When W3MoO12 [P4mm] (biaxial ε_∥ = -0.8%, (001) plane) is calculated with DFT-PBE, the volume is 14.3 Å³ per atom.

When Ni3GeSi2 [P21/m] (+2% biaxial strain in the (001) plane) is calculated with PET-OMat-S (machine-learned potential), the volume is 12.4 Å³ per atom.

When PbZnSSe [P4/mmm] is calculated with DFT (LDA), the volume is 21.5 Å³ per atom.

When schuetteite (Hg3SO6) [P3121] (biaxial ε_∥ = +1.2%, (0001) plane) is calculated with rev-vdW-DF2, the volume is 15.0 Å³ per atom. When unstrained Hg3SO6 (P31) is measured, the volume is 14.37 Å³/atom (diffraction).

When Na6O2BrI [P4/mmm] is calculated with DFT-PBE, the volume is 20.4 Å³ per atom.

We ran DFT-PBE on CoNiSb6 [C2/m] and found that its volume is 24.1 Å³ per atom.

We ran PET-MAD-S 1.6 (machine-learned potential) on CsCl-type ruthenium monosilicide [Pm-3m] (biaxial ε_∥ = +1.5%, (110) plane) and found that its volume is 12.6 Å³ per atom.

When vacancy-ordered double perovskite Rb2SnBr6 [Fm-3m] (at 3 GPa) is calculated with DFT (LDA), the volume is 28.0 Å³ per atom.

When CuAlO2 [P3m1] is calculated with DFT-PBEsol, the volume is 10.9 Å³ per atom. Measurements on CuAlO2 (R-3m) find a volume of 10.04 Å³/atom (diffraction).

We ran Stillinger-Weber (force field) on Zn5S3Te2 [R3m] (-1% [11-20] uniaxial strain) and found that its volume is 23.3 Å³ per atom.

When InGaPAs [R3m] (biaxial ε_∥ = +0.75%, (0001) plane) is calculated with GFN1-xTB (tight binding), the volume is 24.7 Å³ per atom.

We ran r2SCAN+rVV10 on germanium(II) sulfide (GeS) [R3m] and found that its volume is 20.4 Å³ per atom. In experiments on GeS (Pnma), the volume is 20.48 Å³/atom (diffraction).

We ran DFT-PBEsol on bromellite (beryllium monoxide) (biaxial ε_∥ = +1.6%, (10-10) plane) and found that its volume is 7.1 Å³ per atom. In the lab, unstrained BeO (P63mc) shows a volume of 6.90 Å³/atom (diffraction).

When SnGeS2 [Pmc21] is calculated with DFT (LDA), the volume is 21.1 Å³ per atom.

We ran DFT-PBE on Nb [Im-3m] and found that its volume is 18.1 Å³ per atom. In experiments on it, the volume is 18.07 Å³/atom (diffraction).

We ran PET-OMat-S (machine-learned potential) on L10 PtFe and found that its volume is 14.0 Å³ per atom. When it is measured, the volume is 13.80 Å³/atom (diffraction).

When Sr2TiSnO6 [P4/mmm] (under an applied pressure of 5 GPa) is calculated with vdW-DF-cx, the volume is 12.5 Å³ per atom.

When Cd2STe [P-4m2] (biaxial ε_∥ = +1.5%, (110) plane) is calculated with DFT-r2SCAN, the volume is 30.4 Å³ per atom.

We ran DFT-r2SCAN on antiperovskite CdCNi3 and found that its volume is 11.2 Å³ per atom.

When SnSiO4 [P-3m1] is calculated with MACE-MPA-0 (machine-learned potential), the volume is 22.3 Å³ per atom.

When FeSi2 [P4/mmm] is calculated with PET-OMat-S (machine-learned potential), the volume is 12.5 Å³ per atom. As measured, it has a volume of 12.88 Å³/atom (diffraction).

When In3GaAs2Sb2 [P-4m2] is calculated with PBEsol+D3, the volume is 29.9 Å³ per atom.

When CuPt-ordered In2PAs (biaxial ε_∥ = +1%, (0001) plane) is calculated with DFT-PBE, the volume is 28.6 Å³ per atom.

We ran DFT-PBEsol on YLaSi2O7 [C2] and found that its volume is 13.6 Å³ per atom.

When Mo2S3Se [P3m1] (+1% [11-20] uniaxial strain) is calculated with PET-MAD-S 1.6+D3(BJ) (machine-learned potential), the volume is 18.5 Å³ per atom.

When Au [I4/mmm] is calculated with PET-OMat-S (machine-learned potential) (remark: doubtful: it relaxed to a cell whose proportions differ from the given one's by over 8%), the volume is 18.0 Å³ per atom. In the lab, Au (Fm-3m) shows a volume of 16.96 Å³/atom (diffraction).

When lithium bismuthate (LiBiO3) [R-3c] is calculated with DFT-PBEsol, the volume is 12.0 Å³ per atom.

We ran MS2 on MoIr3 [Pm-3m] and found that its volume is 14.2 Å³ per atom. Experimentally, MoIr3 (P63/mmc) has a volume of 14.29 Å³/atom (diffraction).

When NbVMo2S8 [P-6m2] is calculated with rVV10, the volume is 18.7 Å³ per atom.

We ran r2SCAN+rVV10 on Pb3Si4C3Ge4 [R3m] and found that its volume is 19.1 Å³ per atom.

When SnSSe [P2/m] is calculated with PBE+D3(BJ), the volume is 24.1 Å³ per atom.

When trigonal tellurium is calculated with vdW-DF-C09, the volume is 32.3 Å³ per atom. Measurements on it find a volume of 33.94 Å³/atom (diffraction).